- BP [P-6m2]: GFN1-xTB (tight binding) K_0 76 GPa; vs lab value: BP (F-43m): bulk modulus 173 GPa
- CuPt-ordered InGaSb2 [R3m], +1.5% biaxial strain in the (0001) plane: DFT-PBEsol minimum optical phonon frequency ω_min at the Γ point (imaginary modes negative) 35.57 cm^-1
- CrMoN2 [Cm], biaxially strained by +2.4% in the (100) plane: DFT (LDA) (remark: doubtful: the cells may differ in a second way, such as a distortion that only some of them made, so their differences needn't come from the stated change) near-Fermi-level density of states (DOS, window half-width ≈ 0.4 eV) 0.559 states/eV per atom
- ordered InSb0.25P0.75 [P-43m], biaxially strained by +3% in the (001) plane: DFT-PBEsol calculated bandgap 0.00 eV
- wurtzite SiGe [P63mc]: GFN1-xTB (tight binding) G_H 38.04 GPa, VRH-averaged elastic modulus E 97.74 GPa, elastic stiffness constant C11 133.0 GPa, elastic stiffness constant C12 52.36 GPa, elastic stiffness constant C13 39.82 GPa, elastic stiffness constant C33 150.7 GPa
- 2H-SiC, -1.5% uniaxial deformation along [11-20], cell otherwise fixed: EDIP (force field) minimum optical phonon frequency ω_min at the Γ point (imaginary modes negative) 307.9 cm^-1
- LaI3 [P63/m]: revPBE calculated bandgap 2.21 eV; vs lab value: LaI3 (Cmcm): band gap 3.3 eV
- PtCdSb3 [I4mm]: DFT (LDA) calculated bandgap 0.00 eV
- ordered PtGe0.5Si0.5 [Pmma], biaxially strained by -2% in the (001) plane: DFT-r2SCAN volume per atom 14.9 A^3/atom
- TiSnS2Se2, ultrathin sheet, +4.5% in-plane biaxial strain: DFT-r2SCAN (remark: doubtful: it includes the strain energy of another functional's geometry) energy relative to the unstrained structure 34.70 meV atom⁻¹
- Ge7S3Se4 [R3m], R3m order with 43% unlike pairs: DFT-PBEsol volume per atom 20.8 A^3/atom
- PtPdSi2 [Pmc21], uniaxial strain ε = -1% along [001]: revTPSS near-Fermi-level density of states (DOS, window half-width ≈ 0.2 eV) 0.247 states/eV per atom
- L12 FePd3: PET-OMat-S (machine-learned potential) aggregate compressional wave velocity V_P 4.684 km s⁻¹, polycrystalline shear wave velocity 2.487 km s⁻¹, Debye temperature derived from elastic moduli 337.8 K
- TiGeSi [C2/c], uniaxial strain ε = -1% along [001]: DFT-PBE calculated bandgap 0.00 eV
- VI2 [P-3m1]: DFT (LDA) elastic stiffness constant C44 8.26 GPa, maximum site-projected spin moment 3.183 μB, VRH Poisson's ratio 0.257
- ScI3O9 [P63]: DFT-PBEsol ρ 4.760 g cm⁻³, average distance from each atom to its closest neighbor 1.848 Å, unit-cell parameter a 9.486 Å, average nearest-neighbor distance at the 6-coordinate Sc site 2.092 Å
- W3Mo4 [R-3m]: PET-OMat-S (machine-learned potential) elastic stiffness constant C11 342.1 GPa, elastic stiffness constant C12 191.6 GPa, elastic stiffness constant C13 196.9 GPa, elastic stiffness constant C33 485.7 GPa, elastic stiffness constant C44 16.22 GPa
- GeWO5 [Pmc21]: DFT-PBEsol volume per atom 12.2 A^3/atom
- ordered MoS0.5SeTe0.5 [P3m1], P3m1-ordered, unlike-pair fraction 23%: PET-OMAD-S (machine-learned potential) (remark: doubtful: it includes the strain energy of another functional's geometry) energy per atom referenced to the P3m1-ordered phase with 8% unlike pairs -1.206 meV atom⁻¹
- Ta2VRu3Si3 [Amm2]: DFT-PBEsol near-Fermi-level density of states (DOS, window half-width ≈ 0.2 eV) 0.750 states/eV per atom, spin polarization ratio near the Fermi energy 2.13 %, maximum site-projected spin moment 0.275 μB
- CuHfN2 [P3m1], uniaxial strain ε = -4.5% along [0001]: rSCAN near-Fermi-level density of states (DOS, window half-width ≈ 0.2 eV) 0.804 states/eV per atom, mean carrier speed at the Fermi energy 2.716 10⁵ m/s
- HfPtS4 [P2/m], biaxially strained by +1% in the (100) plane: PBE+D3(BJ) calculated minimum direct band gap 0.910 eV
- K2MoCl6 [Fm-3m]: DFT-PBE magnetic moment 0.22 Bohr magnetons per atom
- MgZn5O6 [R3], biaxially strained by +1% in the (0001) plane: rigid-ion Morse (force field) volume per atom 11.8 A^3/atom
- Cs2AgTaS4 [Fddd], +1% uniaxial strain along [001]: DFT-PBEsol volume per atom 31.7 A^3/atom; vs lab value: unstrained Cs2AgTaS4 (Fddd): volume 32.40 Å³/atom (diffraction)
- zinc-blende ZnS: DFT (LDA) volume per atom 18.7 A^3/atom; vs lab value: volume 19.78 Å³/atom (diffraction)
- ordered PbHf0.5Ti0.5O3 [P4/mmm], 15 GPa: MACE-MPA-0 (machine-learned potential) volume per atom 12.5 A^3/atom
- stishovite (SiO2) [P42/mnm], at 4 GPa: DFT-r2SCAN calculated minimum direct band gap 6.684 eV; vs lab value: SiO2 (P42/mnm) at ambient pressure: optical gap 8.75 eV (single crystal, 290 K, optical absorption threshold)
- NaSi2N3 [Cmc21]: DFT-HSE06 calculated bandgap 5.74 eV
- pyrargyrite (Ag3SbS3) [R3c], at 2 GPa: DFT-r2SCAN electron effective mass 0.42 m0
- Ga2PSb [R3m]: DFT-PBE unit-cell parameter a 4.146 Å, c 20.39 Å, ρ 4.796 g cm⁻³, average distance from each atom to its closest neighbor 2.465 Å
- In3P2As [P3m1], biaxially strained by -1.5% in the (0001) plane: PET-OMat-S+D3(BJ) (machine-learned potential) (remark: without LO-TO splitting) ω_max(Γ) 328 cm^-1